Simulation summary

When beta-GaS [P63/mmc] is calculated with DFT-LDA, the lowest zone-center optical phonon frequency (negative if imaginary) is 27.85 1/cm.
We ran DFT (PBEsol) on SnGe3Si2N8 [R3m] and found that its bulk modulus K is 242 GPa.
We ran BLYP on SrSiO3 [Pm-3m] (at 10 GPa) (remark: without LO-TO splitting) and found that its highest Γ-point phonon frequency is 621 1/cm.
We ran PET-OMat-S (machine-learned potential) on MnCd$_3$Te$_4$ [P$\bar{4}$3m] (remark: not the ground state) and found that its bulk modulus K is 37 GPa.
We ran mBEEF on TaPt2S3TeSe2 [Cm] (remark: doubtful: it includes the strain energy of another functional's geometry) and found that its formation enthalpy is -0.49 eV per atom.
We ran PET-OMAD-S (machine-learned potential) on Mo$_2$AuC [P6$_3$/mmc] and found that its lowest zone-center optical phonon frequency (negative if imaginary) is 62.23 1/cm.
We ran r2SCAN meta-GGA on Sb$_4$AlNAs$_4$ [I$\bar{4}$] (uniaxial strain ε = +1% along [110]) and found that its unit-cell parameter c is 7.253 Å, its volumetric mass density is 5.486 g/cc, its average nearest-neighbor distance is 2.350 Å, its d$_{min}$(As–first shell) is 2.452 Å, its longest As–neighbour distance in the first coordination sphere is 2.685 Å and its average lateral strain is -0.267 %.
When SrCa4O5 [C2/m] (+1.6% biaxial strain in the (001) plane) is calculated with PBEsol+D3(BJ), the calculated smallest direct gap is 3.718 eV.
We ran LAK on Heusler NbCo$_2$Al and found that its near-Fermi-level density of states (DOS, window half-width ≈ 0.2 eV) is 0.205 states/eV per atom, its average band velocity magnitude at E$_F$ is 4.483 10⁵ m/s, its degree of spin polarisation around E$_F$ is 96.29 % and its maximum site-projected spin moment is 1.368 μB. Experiment gives it an ordered moment of 0.67 μB (for Co).
When Ta$_2$NbMo$_3$ [R$\bar{3}$m] is calculated with PET-OMAD-S (machine-learned potential), the isotropic shear modulus μ (Hill approximation) is 57.80 GPa, the E$_{VRH}$ is 159.1 GPa, the second-order elastic constant C$_{11}$ is 302.2 GPa, the second-order elastic constant C$_{12}$ is 183.6 GPa, the second-order elastic constant C$_{13}$ is 166.2 GPa and the second-order elastic constant C$_{33}$ is 293.0 GPa.
We ran MS0 on CaCd$_2$ZnSe$_4$ [R3m] (under 4 GPa) and found that its calculated smallest direct gap is 1.286 eV.
We ran DFT (PBEsol) on tetrataenite (NiFe) and found that its lowest zone-center optical phonon frequency (negative if imaginary) is 214.4 1/cm.
When ZnGa$_2$Se$_2$S$_2$ [C2] is calculated with HSE06 hybrid DFT, the volumetric mass density is 4.462 g/cc, the average nearest-neighbor distance is 2.343 Å, the lattice parameter a is 12.28 Å, the lattice constant b is 5.317 Å, the unit-cell parameter c is 5.358 Å and the angle β between the conventional lattice vectors a and c is 114.7 deg.
When Mg5ZnO6 [P-3m1] (at 20 GPa) is calculated with GLLB-SC, the calculated smallest direct gap is 6.939 eV.
When vacancy-ordered double perovskite Rb2SnBr6 [Fm-3m] is calculated with DFT (PBEsol), the calculated band gap is 1.12 eV.
We ran PBEsol+SOC on K2Na2HgAs2 [R-3m] and found that its average volume per atom is 32.7 Å3/atom.